Computed values

PET-OMat-S (machine-learned potential) predicts that TiTaAlC (P-3m1, #164) has a volume of 14 Å³ per atom.
MACE-MPA-0 (machine-learned potential) predicts that LuGe2TaO6 (Fm-3m, #225) has a volume of 14 Å³ per atom.
PET-OMat-S (machine-learned potential) predicts that LiZnAsO4 (I-4, #82) has a volume of 13 Å³ per atom.
Experiment gives TlBr (Pm-3m) a volume of 31.52 Å³/atom (diffraction). DFT-LDA gives CsCl-type TlBr (Pm-3m, #221) a volume of 28 Å³ per atom.
PET-MAD-S 1.6+D3(BJ) (machine-learned potential) gives Sr2HfTiO6 (P4/mmm, #123) (at p = 6 GPa) a volume of 12 Å³ per atom.
MACE-MPA-0 (machine-learned potential) predicts that GaAlAsBi (I212121) (-2% biaxial strain in the (001) plane) has a volume of 28 Å³ per atom.
PBE+D3(BJ) gives Si3GeSn2 (I-4m2, #119) (at p = 3 GPa) a volume of 24 Å³ per atom.
SevenNet-l3i5 (machine-learned potential) predicts that Sr2FeBiO6 (P4/mmm, #123) has a volume of 14 Å³ per atom.
Experimentally, NbN (Fm-3m) has a volume of 10.50 Å³/atom (diffraction). GGA-PBEsol predicts that δ-NbN has a volume of 10 Å³ per atom.
r²SCAN predicts that Cd3ZnSeTe3 (R3m, #160) (at p = 0.5 GPa) has a volume of 32 Å³ per atom.
In the lab, PbTiO3 (P4mm) shows a volume of 12.68 Å³/atom (298 K, diffraction). MACE-MPA-0+D3(BJ) (machine-learned potential) predicts that cubic PbTiO3 (Pm-3m, #221) has a volume of 12 Å³ per atom.
GGA-PBEsol predicts that Al3AsSb2 (P3m1) has a volume of 27 Å³ per atom.
Measurements on unstrained SnTe (Fm-3m) find a volume of 31.45 Å³/atom (diffraction). GGA-PBE predicts that rock-salt SnTe (ε_biax = -3% in the (001) plane) has a volume of 31 Å³ per atom.
r²SCAN gives KIn2CSb (P4mm, #99) (ε_biax = +1.5% in the (001) plane) a volume of 29 Å³ per atom.
When SiC (R3m) is measured, the volume is 10.36 Å³/atom (diffraction). vdW-DF2 gives SiC (P3m1, #156) (remark: doubtful: it relaxed to a cell whose proportions differ from the given one's by over 8%) a volume of 13 Å³ per atom.
GGA-PBEsol predicts that SrCaTa2O6 (P4/mmm) (at 8 GPa) has a volume of 12 Å³ per atom.